orthorhombic GeS in Pnma, sheet, 3 layers | DFT (r2SCAN) | valence band maximum below the vacuum level 5.1 eV [expt.: GeS (orthorhombic (GeS-type, Pnma)): ionisation energy = 5.7 eV (photoemission)]
Li₈Ge₂SO₇ in No. 6 | DFT (PBE) | theoretical density 2.914 g/cm³ | mean nearest-neighbour distance 1.886 Å | a-axis lattice constant 5.457 Å | cell length b 6.228 Å | c-axis lattice parameter 5.796 Å | conventional unit cell angle β 94.10 °
cubic SrTiO₃, neutral Sr-site vacancy, 40-atom cell, from the pure elements | SevenNet-l3i5+D3(BJ) (machine-learned potential) | formation energy E_f 8.8 eV
MnRuP2 in Pmn21 | MACE-MPA-0 (machine-learned potential) | softest optical mode frequency at q = 0 (negative if unstable) 111.0 1/cm
PtNi3Si4 in Pmc21, Sn substituting for Si (site 2 of 4), 12.5% Sn | r²SCAN+rVV10 | density of states within about 0.4 eV of the Fermi energy 0.260 states/eV per atom
NaSbO2 in C2/c, (110) surface, 9.2 Å film | HSE06@PBE | calculated Eg^dir 2.808 eV
Sc₂InN₃ in No. 139 | DFT-LDA | cell volume per atom 11 Å³ per atom
wurtzite ZnTe(11-20) surface in No. 186, 6.5 Å film | WC | calculated energy gap 2.0 eV [expt.: ZnTe (P63mc): optical gap = 3.13 eV (nanostructure, 1.5 nm, (11-20) face, UV-Vis absorption)]
Ca₂Ir₃O₈ in No. 166 | SevenNet-0 (machine-learned potential) | elastic constant C44 20.49 GPa
hexagonal close-packed Tc | DFT (PBEsol) | a-axis lattice constant 2.722 Å | c-axis lattice parameter 4.355 Å | theoretical density 11.63 g/cm³ | mean nearest-neighbour distance 2.685 Å | minimum nearest-neighbour distance 2.685 Å [expt.: a = 2.738, c = 4.393 Å (hcp (Mg type), 298 K), density = 11400 kg/m³ (hcp)]
HfSSe in P3m1, sheet, 4 layers | DFT-LDA (remark: doubtful) | valence band maximum below the vacuum level 5.9 eV
Na₃Li₃Bi₂ in No. 187 | DFT (PBE) | elastic constant C33 46.67 GPa | elastic constant C44 5.85 GPa